{"formula": "Ba₂IrI₂", "sg": "R-3m", "xc": "rev-vdW-DF2", "ρ [g cm⁻³]": 5.66, "energy relative to competing phases [meV atom⁻¹]": 551, "density of states at the Fermi energy [per eV per atom]": 1.14}
{"formula": "Si(NH)–O–Si dimer capped with NC on the left and Cl on the right (−1% strain)", "xc": "PBE", "combined strain and steric hindrance energy [eV per dimer]": 1.25, "ionization energy [eV]": 6.89}
{"formula": "SiC: 4H-SiC with 3 C and 1 H added, and 1 Si removed, in charge state +1, structure fa0c0e", "xc": "PBEsol", "energy relative to the initial configuration [eV]": -0.45}
{"formula": "YSnF7", "sg": "Imm2", "xc": "r²SCAN", "volume [Å³ per atom]": 15.4, "lab value": "YSnF7 (P21): volume = 14.43 Å³/atom (293 K, diffraction)"}
{"formula": "Li3TaTe4", "sg": "P-43m", "xc": "derived from HSE06, and from the study of doping limits (r2SCAN+rVV10, against HSE06's band edges)", "separation of the n-type and p-type Fermi-level pinning energies [eV]": 1.39}
{"formula": "ordered CaTe₀.₅Se₀.₅", "sg": "P4/mmm", "xc": "r2SCAN+rVV10", "formation energy per atom [eV/atom]": -2.10}
{"formula": "lithium aluminium oxide", "sg": "P-3m1", "xc": "G0W0 from r2SCAN", "minimum direct gap from r²SCAN-based G₀W₀ [eV]": 9.88, "G₀W₀/r²SCAN gap difference Eg(direct) − Eg(fundamental) [eV]": 0.00}
{"formula": "Rh2Ge", "sg": "Pnma", "xc": "r²SCAN", "volume [Å³ per atom]": 13.9, "lab value": "volume = 13.73 Å³/atom (diffraction)"}